Calculated properties

PBE+U predicts that Na14MnFeO9 in #143 has a calculated gap between occupied and unoccupied bands at the sampled k-points (may overestimate the band gap, reported as 0 below 0.1 eV) of 0.00 eV.

LAK gives Hf4CrN5 in #87 a magnetization M of 0.3 μB/atom.

DFT-PBE predicts that SrAg2Si2 in #139 (1 GPa) has a length of lattice vector a of 4.395 angstrom, a c-axis length of 10.48 angstrom, a mass density of 5.895 g cm⁻³, an average distance from each atom to its closest neighbor of 2.651 angstrom, a minimum distance from Ag to its nearest neighbors of 2.635 angstrom and a distance from silver to the furthest atom in its first coordination sphere of 2.635 angstrom. Measurements on SrAg2Si2 (I4/mmm) at ambient pressure find a = 4.38, c = 10.48 Å. Measurements on SrAg2Si2 (ThCr2Si2 type, I4/mmm) at ambient pressure find a density of 5.94 g/cm³ (X-ray density, X-ray diffraction).

PET-OMat-S (machine-learned potential) gives palladium diphosphide in #15 an enthalpy of formation of -0.5 eV/atom.

DFT-PBE predicts that Mo3TlN in #221 (lattice fixed to that of Ti3TlN) has an average distance from each atom to its closest neighbor of 2.280 angstrom and an average of the 2 shortest interatomic distances from the Mo site of 2.106 angstrom.

revPBE gives 3C-SiC in F-43m a conduction-band effective mass of 0.29 m0. Measurements on SiC (F-43m) find an electron mass of 0.31 m_e (zincblende).

HSE06@PBE predicts that Mg2SO in P4/mmm has a calculated smallest direct gap of 4.621 eV.

DFT-PBEsol predicts that PbGe2SiO8 in Cmm2 has a mean atomic volume of 10 Å³ per atom.

AM05 gives CuMg in #221 a calculated band gap of 0.0 eV.

PET-OMat-S (machine-learned potential) predicts that SiSn in #186 has a mean atomic volume of 28 Å³ per atom.

DFT-PBE predicts that TiNF in F-43m (on the lattice of HfNF) (remark: without LO-TO splitting) has a top zone-centre optical mode of 405 cm^-1.

DFT-PBE gives Sc3InN4 in #65 a hole effective mass mh* harmonically averaged over directions of 0.440 m0.

DFT-r2SCAN predicts that GeSi3C4 in Cm has a conduction-band effective mass of 0.35 m0.

HSE06@PBE gives OsSnTe in Pmn21 a calculated smallest direct gap of 1.243 eV.

rSCAN predicts that Re2Se3Te in #156 (remark: doubtful: it includes the strain energy of another functional's geometry) has an enthalpy of formation of 0.0 eV/atom.

DFT-HSE06 predicts that a two-dimensional crystal of ScGe2SbS5 (biaxial in-plane strain ε = -2%) has a calculated band gap of 1.0 eV.